Simulation summary

DFT-PBEsol run on Br5 P1 Rb2 (space group I4mm, tetragonal) finished: volume per atom = 34 Å³ per atom
r²SCAN+SOC run on Nb4 Ti1 (space group R-3m, rhombohedral) finished: volume per atom = 18 Å³ per atom
PET-OMat-S (machine-learned potential) run on Bi5 Ga2 Sb1 Sn2 Zn2 (space group C2, monoclinic) finished: volume per atom = 35 Å³ per atom
MACE-MPA-0 (machine-learned potential) run on Mo1 Sc2 Zn1 (space group P4/mmm, tetragonal) finished: volume per atom = 19 Å³ per atom
DFT (LDA) run on Ir, -0.75% uniaxial deformation along [111] finished: volume per atom = 14 Å³ per atom [experimental value: unstrained Ir (Fm-3m): volume 14.15 Å³/atom (diffraction)]
DFT-PBEsol run on In2Al2PAs3 (space group P-4m2) finished: volume per atom = 25 Å³ per atom
DFT-r2SCAN run on Fr1 I2 K1 (space group R-3m, rhombohedral) finished: volume per atom = 53 Å³ per atom
DFT (LDA) run on Li3H3ICl2Br3 (space group Cm) finished: volume per atom = 20 Å³ per atom
SevenNet-0 (machine-learned potential) run on Co2 Mg1 Sc1 Y1 (space group I-4m2, tetragonal) finished: volume per atom = 19 Å³ per atom
optB88-vdW run on Al1 Ga1 In2 Sb4 (space group Pm, monoclinic) finished: volume per atom = 33 Å³ per atom
optB88-vdW run on baddeleyite-type TiO2 finished: volume per atom = 10 Å³ per atom [experimental value: volume 8.68 Å³/atom (diffraction)]
rev-vdW-DF2 run on Al1 La1 O3 (space group Imma, orthorhombic) finished: volume per atom = 11 Å³ per atom [experimental value: Al1 La1 O3 (Pm-3m): volume 11.11 Å³/atom (diffraction)]
DFT-HSE06 run on Ga1 In1 O8 Sb2 (space group P-1, triclinic) finished: volume per atom = 11 Å³ per atom
PET-OMat-S (machine-learned potential) run on La1 Ni1 Sc2 (space group P4/mmm, tetragonal) finished: volume per atom = 23 Å³ per atom
r²SCAN+D3(BJ) run on BiSb3Te6 (space group Cm) finished: volume per atom = 34 Å³ per atom
DFT-r2SCAN run on K1 Sb1 Zn1 (space group P6_3/mmc, hexagonal) finished: volume per atom = 31 Å³ per atom [experimental value: volume 31.24 Å³/atom (diffraction)]
DFT-PBEsol run on ZrSi2-type HfGe2, +2% uniaxial deformation along [001] finished: volume per atom = 18 Å³ per atom [experimental value: unstrained HfGe2 (Cmcm): volume 18.03 Å³/atom (diffraction)]
DFT-r2SCAN run on Ca4 N4 Ru1 (space group P-1, triclinic) finished: volume per atom = 15 Å³ per atom
DFT-PBEsol run on Nb3AlC2N2 (space group P3m1) finished: volume per atom = 13 Å³ per atom
MACE-MPA-0 (machine-learned potential) run on Al1 N1 Sc2 Zr1 (space group P4/mmm, tetragonal) finished: volume per atom = 17 Å³ per atom
DFT (LDA) run on monoclinic YNbO4 finished: volume per atom = 12 Å³ per atom [experimental value: volume 12.22 Å³/atom (diffraction)]
DFT-PBEsol run on Al1 As1 Ga3 P3 (space group Amm2, orthorhombic) finished: volume per atom = 21 Å³ per atom
DFT-HSE06 run on C15 TaCr2 finished: volume per atom = 13 Å³ per atom [experimental value: TaCr2 (P63/mmc): volume 14.11 Å³/atom (diffraction)]
DFT-r2SCAN run on Be1 Cd2 Mg1 S2 Se2 (space group Pm, monoclinic) finished: volume per atom = 23 Å³ per atom
DFT-r2SCAN run on Ba1 Cd1 Ga1 Pt2 (space group I-4m2, tetragonal) finished: volume per atom = 23 Å³ per atom
mBEEF run on Pt1 W1 (space group Pmma, orthorhombic) finished: volume per atom = 15 Å³ per atom
DFT-PBEsol run on Ca2 Cl5 Rb1 (space group Immm, orthorhombic), 3 GPa finished: volume per atom = 24 Å³ per atom
r²SCAN+SOC run on As1 Ge1 La2 Pd2 (space group P-6m2, hexagonal), 2 GPa finished: volume per atom = 22 Å³ per atom
PET-OMat-S (machine-learned potential) run on C2 Si1 Zr1 (space group P6_3mc, hexagonal) finished: volume per atom = 14 Å³ per atom
OFR2 run on LaRh2Si2N (space group I4/mmm) finished: volume per atom = 16 Å³ per atom
DFT-r2SCAN run on Ge3 Si3 Sn2 (space group Pm, monoclinic) finished: volume per atom = 24 Å³ per atom
AM05 run on cubic MgO2, biaxially strained by -3% in the (001) plane finished: volume per atom = 9 Å³ per atom